First-principles data

## Cu4Co3Fe3 (P3m1)
r²SCAN+rVV10 results
net spin moment: 1.4 μB per atom

## Mn3Si (Pm-3n), spins ferromagnetic
r2SCAN results
net spin moment: 1.1 μB per atom

## MoLi2NaO4 (P-42c)
r2SCAN results
net spin moment: 0.1 μB per atom

## RhRu2Fe (I-4m2)
r2SCAN results
remark: not the ground state
net spin moment: 0.7 μB per atom

## CrGeAl2 (I4/mmm), +5.4% shear strain between [100] and [001]
r2SCAN results
net spin moment: 0.0 μB per atom

## L12 GaFe3, +1.5% axial strain along [111] at fixed cross-section
LDA results
net spin moment: 1.6 μB per atom

## Al2Hg2FeMn3 (Fmmm)
HSE06 results
net spin moment: 1.8 μB per atom

## PbPtU (P-62m)
PBEsol results
net spin moment: 0.9 μB per atom

## Pt4Ce3Ge2Si2 (Immm), at 4.5 GPa
PBEsol results
net spin moment: 0.0 μB per atom

## InCu2Gd2 (P4/mbm)
r2SCAN results
net spin moment: 3.1 μB per atom

## MnRu2In3 (P4/mmm)
HSE06 results
net spin moment: 0.6 μB per atom

## Mn2S3 (R-3c), at 4.5 GPa
r2SCAN results
net spin moment: 0.0 μB per atom

## CuCoIrW (F-43m), at 2 GPa
r²SCAN-L results
net spin moment: 0.3 μB per atom

## NiZn2K3Na3O6 (P31m)
PBEsol results
net spin moment: 0.2 μB per atom

## VPbO3 (P21/m), ferromagnetic (010) sheets with alternating magnetization
HSE06 results
net spin moment: 0.0 μB per atom

## FeSbO4 (I41md), (001) plane strained biaxially by -1.2%
HSE03 results
net spin moment: 0.0 μB per atom

## 1:2 ordered perovskite Ta2CoBa3O9
r2SCAN results
net spin moment: 0.2 μB per atom
expt.: saturation moment per atom = 0.1033 μB (hexagonal (trigonal) triple perovskite, powder, 2.1 K, magnetisation isotherm)

## Sn2AuNi9 (P4/mmm)
r2SCAN results
net spin moment: 0.2 μB per atom

## Ag6Au2Mn (P-1), uniaxial strain ε = +2% along [100]
WC results
net spin moment: 0.5 μB per atom

## Fe2PtPdNi2 (P4/mmm)
HSE06 results
remark: doubtful: it relaxed to a cell whose proportions differ from the given one's by over 8%
net spin moment: 1.6 μB per atom

## Al2Co5Ti3 (P4/mmm)
r2SCAN results
net spin moment: 0.3 μB per atom

## Co4VHf3 (P4/mmm)
r²SCAN-L results
net spin moment: 0.6 μB per atom

## NiCo4Fe4Mn (P4mm), uniaxial strain ε = +3% along [110]
vdW-DF2 results
net spin moment: 1.6 μB per atom

## Co5Y2P2 (P4/mmm)
PBEsol+SOC results
net spin moment: 0.1 μB per atom